Calculated properties

δ1-molybdenum mononitride by r2SCAN+rVV10 → volume 10.0 Å³/atom; vs lab value: MoN (P63mc): volume = 10.01 Å³/atom (diffraction)
Ti6Ge2N9 (R-3m, No. 166) by r²SCAN → volume 10.3 Å³/atom
trifluoramine oxide (R3m, No. 160) by r2SCAN+rVV10 → volume 13.8 Å³/atom
rubidium magnesium hydride (P6_3/mmc, No. 194) by r²SCAN → volume 16.6 Å³/atom
MnTiGeO5 (Pnma) by r2SCAN+U → volume 12.4 Å³/atom
TiCrRe2 (Fm-3m) by r²SCAN → volume 13.9 Å³/atom
InPt2Dy2 (P4/mbm, No. 127) by r²SCAN → volume 21.7 Å³/atom
ThCoBi (F-43m) by r²SCAN → volume 23.9 Å³/atom
Re3CO (P-3m1, No. 164) by r²SCAN → volume 11.9 Å³/atom
tin dioxide (Pnma, No. 62) by r²SCAN → volume 13.2 Å³/atom; vs lab value: SnO2 (P42/mnm): volume = 11.91 Å³/atom (diffraction)
TaW2 (I4/mmm) by r²SCAN → volume 16.5 Å³/atom
LiAlTi2V2O8 (C2221) by r2SCAN+U → volume 10.3 Å³/atom
sigma-phase Al4Ta11 by r²SCAN → volume 17.3 Å³/atom
Ti8C4Bi (C2/m) by r²SCAN → volume 13.9 Å³/atom
VLaSb3 (Pbcm, No. 57) by r2SCAN+rVV10 → volume 25.9 Å³/atom
AlGeO3 (P6_3/mcm, No. 193) by HSE → volume 11.7 Å³/atom